{"compound": "ordered chalcopyrite ZnSnP2", "system": "nickel incorporated on the zinc sublattice, on 1 of 8 sublattice sites", "method": "MACE-MPA-0 (machine-learned potential)", "substitution energy [eV]": 0.29}
{"compound": "cubic Mo1 Ti1 V2 (110) surface", "space_group": "F-43m, cubic", "system": "4.3 Å thick film", "method": "HSEsol+SOC", "near-Fermi-level density of states (DOS, window half-width ≈ 0.2 eV) [states/eV per atom]": 1.096}
{"compound": "Ga3B2As5", "space_group": "Imm2", "system": "neutral As vacancy (next to 1 B), 50-atom cell", "method": "HSE06 hybrid DFT", "remark": "doubtful: a hybrid seldom loses a moment, so this one has probably kept a false state from its start", "theoretical max. energy gap near E_F [eV]": 0.593, "theoretical electronic gap between occupied and empty levels [eV]": 0.000, "total magnetic moment per cell [Bohr magnetons]": 0.000, "maximum atom-resolved spin moment [Bohr magnetons]": 0.000}
{"compound": "tetragonal Al1 Cu2 Ta1", "space_group": "P4mm, tetragonal", "system": "gallium incorporated on the aluminum sublattice, on 1 of 8 sublattice sites", "method": "optPBE-vdW", "substitution energy [eV]": 0.38}
{"compound": "trigonal Al8 As1 Ga24 N27 P4", "space_group": "P3m1, trigonal", "method": "r2SCAN meta-GGA", "near-Fermi-level density of states (DOS, window half-width ≈ 0.4 eV) [states/eV per atom]": 0.036}
{"compound": "tetragonal Ir1 Mg1 Pt1 Ti1 (100) surface", "space_group": "I-4m2, tetragonal", "system": "8.3 Å thick film", "method": "r2SCAN meta-GGA", "surface energy γ [J/m2]": 2.09}
{"compound": "monoclinic Br6 Ir1 K2", "space_group": "C2/m, monoclinic", "system": "neutral bromine antisite on the iridium site, 36-atom simulation cell", "method": "DFT (PBEsol)", "greatest distance moved by any host atom [Å]": 0.948}
{"compound": "trigonal C2 Mo1 Ta3", "space_group": "P3m1, trigonal", "method": "MS0", "near-Fermi-level density of states (DOS, window half-width ≈ 0.4 eV) [states/eV per atom]": 0.324}
{"compound": "tetragonal Pb4 S1 Se4 Sn1 (110) surface", "space_group": "I4/m, tetragonal", "system": "13.5 Å thick film", "method": "LAK", "theoretical energy gap [eV]": 1.31}
{"compound": "tetragonal Al1 Ba1 Mg1 Pt2 (100) surface", "space_group": "I-4m2, tetragonal", "system": "8.6 Å thick film", "method": "r2SCAN meta-GGA", "average nearest-neighbor distance [Å]": 2.671, "geometric slab thickness excluding atomic radii [Å]": 6.659, "minimum interatomic distance [Å]": 2.475}
{"compound": "1T-TiS2", "space_group": "P-3m1", "system": "Sb substituting for Ti, 1 in 9", "method": "rVV10", "substitution energy [eV]": 3.98}
{"compound": "monoclinic Ag1 S2 Sb1", "space_group": "P2/c, monoclinic", "method": "MACE-MPA-0 (machine-learned potential)", "average volume per atom [A^3/atom]": 23.1, "lab value": "Ag1 S2 Sb1 (C2/c): volume = 23.17 Å³/atom (diffraction)"}
{"compound": "rhombohedral C1 Si8 Sn1 (11-20) surface", "space_group": "R3m, rhombohedral", "system": "7.5 Å thick film", "method": "HISS", "remark": "doubtful", "CBM depth below vacuum [eV]": 5.18}
{"compound": "tetragonal Co1 Pt8 (100) surface", "space_group": "I4/mmm, tetragonal", "system": "12.4 Å thick film", "method": "r2SCAN meta-GGA", "work function φ [eV]": 5.20}
{"compound": "orthorhombic Cs2 P3", "space_group": "Fmmm, orthorhombic", "method": "AM05", "average volume per atom [A^3/atom]": 36.1, "lab value": "volume = 35.29 Å³/atom (diffraction)"}
{"compound": "monoclinic Al4 Ga1 La3 O14 Sn1", "space_group": "C2, monoclinic", "method": "r²SCANh", "remark": "doubtful: it includes the strain energy of another functional's geometry", "formation energy referenced to the P321 phases of La3Ga5SnO14 and La3Al5SnO14 [meV/atom]": -1.033}
{"compound": "Rb2CaZn2S4", "space_group": "C2/m", "method": "PET-OMat-S (machine-learned potential)", "bulk modulus B [GPa]": 29}
{"compound": "hexagonal Am1 Cl3 (0001) surface", "space_group": "P6_3/m, hexagonal", "system": "8.2 Å thick film", "method": "HSE03", "remark": "doubtful: it includes the strain energy of another functional's geometry", "surface energy γ [J/m2]": 0.13}
{"compound": "rhombohedral Hf1 S3 Se3 Zr2", "space_group": "R3, rhombohedral", "system": "2D sheet, N = 2 layers", "method": "HISS+SOC", "electron effective mass [m0]": 0.44}
{"compound": "tetragonal Co1 Pt3 (110) surface", "space_group": "P4/mmm, tetragonal", "system": "5.8 Å thick film", "method": "DFT-LDA", "work function φ [eV]": 5.67}
{"compound": "Ru4PdSi5", "space_group": "P4/mmm", "system": "(110) surface, 4.1 Å film", "method": "r2SCAN meta-GGA", "average nearest-neighbor distance [Å]": 2.451, "geometric slab thickness excluding atomic radii [Å]": 2.054, "minimum interatomic distance [Å]": 2.412}
{"compound": "trigonal S1 Se3 Te2 Zr3", "space_group": "P3m1, trigonal", "method": "optB88-vdW", "near-Fermi-level density of states (DOS, window half-width ≈ 0.4 eV) [states/eV per atom]": 0.249}
{"compound": "hexagonal Ag1 Cu1 K2 Te2", "space_group": "P-6m2, hexagonal", "system": "barium incorporated on the potassium sublattice, on 1 of 8 sublattice sites", "method": "HSE06 hybrid DFT", "remark": "doubtful: it includes the strain energy of another functional's geometry", "substitution energy [eV]": 0.06}
{"compound": "InGa6P2As5", "space_group": "Cm", "method": "r2SCAN meta-GGA", "a [Å]": 17.48, "b [Å]": 4.008, "lattice parameter c [Å]": 9.818}
{"compound": "hexagonal In1 Sb2", "space_group": "P6/mmm, hexagonal", "method": "r²SCAN+rVV10", "theoretical energy gap [eV]": 0.00}
{"compound": "NiAl2O4", "space_group": "I41/amd", "system": "Be substituting for Al, 1 in 8", "method": "DFT (PBEsol)", "substitution energy [eV]": 2.46}
{"compound": "cubic HfV2O7", "space_group": "Pa-3, cubic", "system": "indium incorporated on the vanadium sublattice, on 1 of 8 sublattice sites", "method": "DD-RSH-CAM", "total magnetic moment per cell [Bohr magnetons]": 2, "maximum atom-resolved spin moment [Bohr magnetons]": 0.525}
{"compound": "Ni4Mn3Fe", "space_group": "I4/mmm", "method": "mBEEF", "net spin moment [Bohr magnetons per atom]": 2.18}
{"compound": "TaMo3S6Se2", "space_group": "P-6m2", "system": "As substituting for S (site 3 of 3), 1 in 18", "method": "DFT-LDA", "near-Fermi-level density of states (DOS, window half-width ≈ 0.4 eV) [states/eV per atom]": 0.329}
{"compound": "K2Li2SnTe4", "space_group": "Fmm2", "method": "r2SCAN meta-GGA", "theoretical lowest direct band-gap energy E_dir [eV]": 1.471}
{"compound": "triclinic Br2 Cl1 In1", "space_group": "P1, triclinic", "system": "2D sheet, N = 2 layers", "method": "r²SCAN+rVV10", "cleaving energy [J/m2]": 0.19}
{"compound": "cubic Cu1 Mg2 Ni1 (110) surface", "space_group": "Fm-3m, cubic", "system": "4.3 Å thick film", "method": "r2SCAN meta-GGA", "theoretical energy gap [eV]": 0.00}